Calculations on Cd₃Mg₂Se₂Te₃ (Imm2) (P = 2 GPa) with r²SCAN (remark: without LO-TO splitting) yield a highest zone-center phonon of 304 cm-1.
Calculations on Ge₇Si (Cm) (+4.5% shear deformation between [100] and [010]) with MACE-MPA-0 (machine-learned potential) (remark: without LO-TO splitting) yield a highest zone-center phonon of 345 cm-1.
Calculations on AgBrCl (P2₁/m) (-1% uniaxial strain parallel to [010]) with r2SCAN+D3(BJ) (remark: without LO-TO splitting) yield a highest zone-center phonon of 246 cm-1.
With GGA-PBEsol, we obtain for potassium calcium magnesium fluoride (K₂CaMgF₆) (Fm3̄m) (in the unit cell of Rb₂CaMgF₆) (remark: without LO-TO splitting) a highest zone-center phonon of 472 cm-1.
In the lab, Ga (Cmce) shows a highest zone-centre phonon of 246 cm⁻¹ (Raman scattering). Calculations on Ga (elemental gallium) (Cmcm) with LDA (remark: without LO-TO splitting) yield a highest zone-center phonon of 188 cm-1.
Calculations on ZnCuTeF (P4/nmm) with HSE (remark: without LO-TO splitting) yield a highest zone-center phonon of 283 cm-1.
Calculations on calcium tin nitride (CaSnN₂) (P4/nmm) with GGA-PBEsol (remark: without LO-TO splitting) yield a highest zone-center phonon of 710 cm-1.
Calculations on V2Al (Cmcm) (+2% biaxial strain in the (010) plane) with GGA-PBEsol (remark: without LO-TO splitting) yield a highest zone-center phonon of 385 cm-1.